compound & space group & system & theory & result & expt. \\
\hline
NaBaMnRuO6 & F-43m & - & DFT-r2SCAN & calculated density 5.95 g/cm³; E$_{coh}$ per atom 4.86 eV atom⁻¹; DOS(E$_{F}$) 0.16 per eV per atom & - \\
EuMg$_{2}$As$_{2}$ & No. 164 & - & the Hubbard-I limit (on PBEsol, with multiplets scaled to measurement) & valence state of the f-block ion (Hubbard-I limit) 2 & - \\
LaFeSb$_{3}$ & No. 57 & - & DFT-r2SCAN & atomic volume 26 Å3/atom & - \\
Pb$_{4}$SeBr$_{6}$ & No. 44 & - & DFT-HSE06 & calculated bandgap 2.7 eV & optical gap = 1.6 eV (reflection spectra) \\
BaYCuS3 & Cmcm & - & r2SCANh & calculated bandgap 2.0 eV & - \\
NaRhPtB$_{2}$ & No. 43 & - & DFT-PBE & calculated density 7.88 g/cm³; energy relative to competing phases -6 meV per atom; E$_{coh}$ per atom 5.30 eV atom⁻¹; DOS(E$_{F}$) 0.07 per eV per atom & - \\
SrCr2O3 & Cmmm & - & r2SCAN+rVV10 & atomic volume 13 Å3/atom & - \\
AsP$_{3}$ & No. 160 & - & HSEsol & calculated bandgap 3.2 eV & - \\
Rb3K5O4 & P-43m & - & evGW0 & calculated bandgap 3.5 eV & - \\
antiperovskite Rb$_{3}$OBr & - & - & DFT-HSE06 & calculated bandgap 1.6 eV & - \\
europium(II) metasilicate & No. 19 & - & DFT-PBE & atomic volume 15 Å3/atom & - \\
Mn$_{2}$O$_{3}$Br & No. 166 & - & DFT-PBE & net magnetic moment μ 0.7 Bohr magnetons per atom & - \\
beta-TiFeH & No. 51 & - & DFT-r2SCAN & E$_{form}$ -0.3 eV atom⁻¹ & - \\
Ba$_{2}$YCu$_{3}$O$_{8}$ & No. 123 & - & DFT-r2SCAN & net magnetic moment μ 0.0 Bohr magnetons per atom & - \\
MnNiAs & P63mc & - & DFT-r2SCAN & atomic volume 14 Å3/atom & - \\
ScAl & No. 227 & - & DFT-PBE & calculated density 3.05 g/cm³; energy relative to competing phases 389 meV per atom; E$_{coh}$ per atom 3.84 eV atom⁻¹; DOS(E$_{F}$) 1.25 per eV per atom & - \\
Lu$_{2}$TiO$_{5}$ & No. 12 & - & DFT-r2SCAN & atomic volume 12 Å3/atom & - \\
ordered MgSe$_{0.2}$S$_{0.8}$ & No. 87 & - & r2SCANh & net magnetic moment μ 0.0 Bohr magnetons per atom & - \\
BPS3 & P213 & - & r2SCAN+rVV10 & calculated lowest direct bandgap 2.16 eV & - \\
dibasic lead sulfate & No. 11 & - & r2SCAN+rVV10 & calculated density 7.77 g/cm³; energy relative to competing phases 4 meV per atom; E$_{coh}$ per atom 4.45 eV atom⁻¹ & density = 7.59 g/cm³ (β, monoclinic) \\
yttrium fluoride & No. 159 & - & the Bethe-Salpeter equation (on r2SCAN's bands) & BSE-calculated electron–hole binding energy of the lowest-lying spin-singlet exciton 1.675 eV; energy spacing from the lowest singlet exciton (S$_{1}$) to the first nondark one 0.000 meV; energy of the lowest singlet exciton relative to the lowest triplet 25.0 meV & - \\
LiRhGe & No. 129 & - & DFT-r2SCAN & calculated density 6.05 g/cm³; energy relative to competing phases -13 meV per atom; E$_{coh}$ per atom 4.24 eV atom⁻¹; DOS(E$_{F}$) 0.20 per eV per atom & - \\
lithium aluminum oxide & No. 186 & - & DFT-PBE & E$_{form}$ -2.7 eV atom⁻¹ & LiAlO2 (phase not stated): formation enthalpy = -3.0799 eV/atom (298 K) \\
MgAl2H8 & P2 & - & r2SCAN+rVV10 & atomic volume 9 Å3/atom & - \\
FePd$_{2}$O$_{6}$ & No. 3 & - & r2SCAN+U & E$_{form}$ -0.7 eV atom⁻¹ & - \\
TlNbOBr4 & P4 & - & DFT-r2SCAN & E$_{form}$ -1.4 eV atom⁻¹ & - \\
TlAuSe$_{2}$ & No. 47 & - & DFT-r2SCAN & calculated bandgap 0.0 eV & - \\
UFeSi$_{2}$ & No. 11 & - & DFT-PBE & calculated bandgap 0.0 eV & - \\
K$_{2}$CoSe$_{2}$ & No. 72 & - & DFT-r2SCAN & atomic volume 29 Å3/atom & - \\
LiFeH$_{2}$ & No. 123 & - & DFT-r2SCAN & calculated bandgap 0.0 eV & - \\
Cr$_{2}$Be$_{3}$Ga & No. 166 & NM calculation & DFT-r2SCAN & E$_{form}$ 0.0 eV atom⁻¹ & - \\
KAcMo2O8 & P-3m1 & - & DFT-HSE06 & calculated lowest direct bandgap 6.09 eV; calculated density 3.89 g/cm³ & - \\